diindium trisulfide in R-3m, +2% uniaxial strain along [1-100] by PBE+D3(BJ) -> atomic volume 22.3 Å^3/atom [measured: unstrained In2S3 (R-3c): volume = 21.83 Å³/atom (diffraction)]
MoS2, sheet, +2% uniaxial strain along a shortest lattice vector by REBO (force field) -> strain-induced change in total energy 4.988 meV/atom, in-plane uniaxial stress (+ tensile, − compressive) 2.746 N/m
PbTi2SnS6 in P4/mmm by PBEsol (remark: doubtful: it includes the strain energy of another functional's geometry) -> E_form -0.77 eV atom⁻¹
ZnSiSe3 in R3c, on the lattice of ZnSiS3 by PBE -> elastic tensor component C33 201.2 GPa, elastic tensor component C44 33.19 GPa
ordered Li0.5Na0.5Br in P4/mmm by PBE -> average electron effective mass 0.31 m0
Pd3Li3Al2 in Pmm2 by PET-OMat-S (machine-learned potential) -> bulk elastic modulus 91 GPa
Na11Li3Ni2O9 in P1 by r²SCAN -> highest spin moment of any atom 1.640 μB
SnMoO4F2 in Pmmm, at 2 GPa by TPSS -> density of states within about 0.2 eV of the Fermi energy 0.235 states/eV per atom
SiGe in P63/mmc by r2SCAN+rVV10 -> density of states within about 0.2 eV of the Fermi energy 0.346 states/eV per atom
CrFe2Ni in P4mm by PBE -> theoretical density 8.164 g/cm3, cell parameter a 2.438 angstrom, unit-cell edge length c 7.613 angstrom, ⟨d⟩ from the Cr site to its 12 NNs 2.522 angstrom
NbMoCo6 in P-6m2 by PBE (remark: doubtful) -> total magnetic moment per atom 0.27 Bohr magnetons per atom
Pb2SrInO6 in Fm-3m by revPBE -> density of states within about 0.2 eV of the Fermi energy 1.437 states/eV per atom